Calculated properties

[r2SCAN+rVV10] tetragonal ZnAl2GeSb4 (space group P-42m): shear modulus = 31 GPa, Young's modulus = 78 GPa
[GGA-PBEsol] hexagonal Ti5BSb3 (space group P63/mcm), O interstitial: binding energy of one added O atom = 1.80 eV, volume that one added O atom takes up = 11.9 Å³, change of the cell's net moment with one O atom added = 0.00 μB
[r2SCAN+rVV10] monoclinic ScSb3Se6 (space group P21/c): formation energy = -0.7 eV per atom
[GGA-PBEsol] tetragonal HfIr5Ga2 (space group I4/mmm): calculated band gap = 0.0 eV
[r2SCAN+rVV10] orthorhombic La2BeB7(111) surface (space group Pnma): surface energy = 1.9 J/m²
[r²SCAN] tetragonal Rb2Ba3Mo3Re2O20 (space group I41/a): shear modulus = 19 GPa, Young's modulus = 50 GPa
[HSE] NaTh2N3 (space group P63/mmc): calculated least direct gap = 2.55 eV
[r²SCAN] tetragonal NaGdSi2N4 (space group I-4): bulk modulus = 153 GPa
[r²SCAN] tetragonal Co2Rh(110) surface (space group I4/mmm): surface energy = 2.3 J/m²
[r²SCAN] trigonal TlSi24As8 (space group P-3m1): magnetic moment = 0.0 μB per atom
[r2SCAN+U] monoclinic Sr9Fe5WO21 (space group Cm): formation energy = -2.5 eV per atom
[HSEsol] triclinic PrAg16Ga8Al7Se32 (space group P1) (remark: 4f levels left out): calculated band gap = 1.7 eV
[r²SCAN] hexagonal ZnTi3N2(10-12) surface (space group P63/mmc): work function = 3.4 eV
[r²SCAN] RhPt6Ge (space group I4mm): shear modulus = 44 GPa, Young's modulus = 124 GPa
[r²SCAN] trigonal NiHf2S4 (space group P-3m1): bulk modulus = 78 GPa
[r²SCAN] rhombohedral CrZr15O6N18 (space group R3): bulk modulus = 194 GPa
[r²SCAN] tetragonal WO2F (space group P4/mmm): shear modulus = 96 GPa, Young's modulus = 248 GPa
[an estimate of Ce³⁺'s light (r2SCAN+U ΔSCF and a learned potential's force constants, scaled to measurement)] tetragonal CaLa2Gd2MgSi2O12 (space group I41/acd): estimated energy of Ce³⁺'s 5d-4f emission = 2.23 eV
[r²SCAN] tetragonal TaW2Pd(111) surface (space group P42/mmc): surface energy = 2.7 J/m²
[PBE0] monoclinic Cs2RbPb4CuF12 (space group C2/m): volume = 21 Å³ per atom
[r²SCAN] TaW (space group Pm-3m): magnetic moment = 0.0 μB per atom
[r²SCAN] tetragonal TiO2 (space group I4/mmm): density = 3.73 g/cm³, energy above competing phases = 44 meV/atom, cohesive energy = 6.74 eV/atom; vs lab value: TiO2 (phase not stated): density 4.2 g/cm³ (300 K); TiO2 (rutile, P42/mnm): cohesive energy 6.63 eV per atom
[r²SCAN] tetragonal Mg3Ga8Al2Sn3P16 (space group P-42c): bulk modulus = 77 GPa
[r2SCAN+rVV10] tetragonal CuGaCl4 (space group P-42c): hole self-trapping energy = 0.21 eV, depth of the self-trapped hole's level = 0.54 eV, hole hopping barrier = 0.08 eV
[r²SCAN] KBiTe2 (space group Fd-3m): magnetic moment = 0.0 μB per atom
[r²SCAN] monoclinic Cd2ZrSiN4 (space group Pc): density = 6.02 g/cm³, energy above competing phases = 110 meV/atom, cohesive energy = 4.74 eV/atom
[r²SCAN] orthorhombic Li8Mg3Zn3S10 (space group Pmm2): volume = 18 Å³ per atom
[r²SCAN] Cu3Au-type TiPt3(111) surface (remark: on (111), nearest to Pt and Ti): barrier to splitting adsorbed H2S in r2SCAN = 0.05 eV, transition-state energy for splitting H2S in r2SCAN = -0.58 eV
[r²SCAN] monoclinic Tb4Zr2N5(021) surface (space group C2/m): work function = 2.8 eV
[r²SCAN] orthorhombic La2Pa2TiN5 (space group Immm): magnetic moment = 0.1 μB per atom
[r²SCAN] orthorhombic Zr3TaN2(100) surface (space group Cmcm): surface energy = 2.3 J/m²
[r²SCAN] rhombohedral GaNb4S8 (space group R3m): volume = 20 Å³ per atom; vs lab value: GaNb4S8 (F-43m): volume 19.15 Å³/atom (50 K, diffraction)